First-principles data

crystal & symmetry & case & theory & remark & result & lab value \\
\hline
monoclinic Al$_{6}$GaAg$_{2}$ & C2/m, #12 & (100) surface plane, d$_{slab}$ = 16.9 Å & r2SCAN+SOC & - & surface energy 1.03 J/m2 & - \\
cubic Rh$_{7}$Yb$_{4}$Ge$_{6}$ & Im$\bar{3}$m, #229 & Cu on the Rh site (4-fold site), 1 out of 14 & PBEsol & doubtful & lattice constant a 8.250 Å; mean distance from the doped site to its 4 nearest neighbours 2.553 Å & - \\
rhombohedral Bi$_{2}$CdK$_{4}$ & R$\bar{3}$m, #166 & - & PBEsol & without LO-TO splitting & top optical phonon 193 cm-1 & - \\
Sr2MgZnBi4 & I-4m2 & (100) surface, 11.4 Å film & r²SCAN & doubtful & work function 3.89 eV & - \\
orthorhombic Ni$_{4}$Pt$_{8}$V$_{3}$Ta & I222, #23 & - & r²SCAN & - & net moment 0.13 μB/atom & - \\
orthorhombic Rh$_{5}$Ge$_{3}$ & Pbam, #55 & (100) surface plane, d$_{slab}$ = 8.1 Å & PBEsol & - & surface energy 1.80 J/m2 & - \\
tetragonal MoV$_{3}$Ta$_{8}$ & I4mm, #107 & - & r²SCAN & - & computed band gap 0.00 eV & - \\
HfTiSSe3 & - & neutral Ti vacancy in a sheet, 36-atom cell, from the pure elements & r²SCAN & - & defect formation energy 6.04 eV & - \\
hexagonal Zn$_{3}$CuAgLa & P$\bar{6}$m2, #187 & neutral He interstitial defect, cell size N$_{atoms}$ = 36 & PBEsol & - & density of states within about 0.4 eV of the Fermi level 0.448 states/eV per atom & - \\
rhombohedral Zn$_{3}$CoMg$_{2}$ & R$\bar{3}$m, #166 & neutral Mg antisite on the Co site, relative to the pure elements, supercell of 24 atoms & r²SCAN & doubtful & defect formation energy 0.23 eV & - \\
orthorhombic VTiHf$_{2}$O$_{8}$ & Pmmm, #47 & neutral vanadium antisite on the Hf site (site 2 of 2), cell size N$_{atoms}$ = 36 & N12-SX & doubtful & computed widest gap near the Fermi level 2.025 eV & - \\
monoclinic NbRhO$_{4}$ & P2/c, #13 & - & HISS & - & mean electron mass 0.73 m_e & - \\
rhombohedral ordered K$_{0.5}$Na$_{0.5}$SrCl$_{3}$ & R3, #146 & Rb on the K site, 1 out of 4 & optB88-vdW & - & computed widest gap near the Fermi level 5.187 eV; computed gap between filled and empty levels 5.187 eV & - \\
rhombohedral Ag$_{2}$ScNaCl$_{6}$ & R3, #146 & Hg on the Ag site (site 2 of 2), 1 out of 8 & CAM-B3LYP & - & computed gap between filled and empty levels 4.026 eV; net spin moment of the cell 1 μB; largest spin moment on one atom 0.474 μB & - \\
monoclinic PbInBa$_{2}$P & P2$_{1}$/m, #11 & (010) surface plane, d$_{slab}$ = 9.5 Å & HSEsol & doubtful: this k-mesh is coarse for a metal & ionization energy 3.39 eV & - \\
tetragonal Cd$_{7}$S$_{5}$Se$_{2}$ & I$\bar{4}$m2, #119 & neutral S vacancy (site 2 of 3), relative to the pure elements, supercell of 28 atoms & r²SCAN & - & defect formation energy 3.01 eV & - \\
rhombohedral Ga$_{4}$CoRh$_{2}$La & R$\bar{3}$m, #166 & neutral Ga antisite on the La site, cell size N$_{atoms}$ = 32 & r²SCAN & - & mean outward shift of the defect site's first shell of neighbours -0.113 Å; largest shift of a host atom 0.123 Å & - \\
Sn2O3 & - & sheet & PBEsol & - & computed widest gap near the Fermi level 1.931 eV; computed gap between filled and empty levels 1.931 eV & - \\
CoPtCu & I4mm & (100) surface, 6.7 Å film & r²SCAN & - & density of states within about 0.2 eV of the Fermi level 0.585 states/eV per atom; spin polarisation near the Fermi level -39.58 %; largest spin moment on one atom 2.172 μB & - \\
BaCdOPo & P63mc & neutral Po vacancy, 32-atom cell, from the pure elements & HSE06 & doubtful: it includes the strain energy of another functional's geometry & defect formation energy 2.06 eV & - \\
2H-tungsten disulphide & P6$_{3}$/mmc, #194 & ultrathin sheet, 3 layers thick & rev-vdW-DF2 & - & ionization energy 5.43 eV & WS2 (R3m): ionisation energy = 5.74 eV (film, 1 layer) \\
rhombohedral AgRb$_{5}$Sb$_{2}$ & R$\bar{3}$m, #166 & neutral Rb antisite on the Ag site, cell size N$_{atoms}$ = 32 & DD-RSH-CAM & - & computed gap between filled and empty levels 1.110 eV & - \\
tetragonal Zn$_{3}$NbTi$_{2}$ & P4/mmm, #123 & Zr on the Ti site, 1 out of 8 & r²SCAN & - & density of states within about 0.4 eV of the Fermi level 0.776 states/eV per atom & - \\
Zn4O3S & I-42m & As substituting for S, 1 in 4 & MS-B86bl & doubtful & net spin moment of the cell 0.333 μB; largest spin moment on one atom 0.097 μB & - \\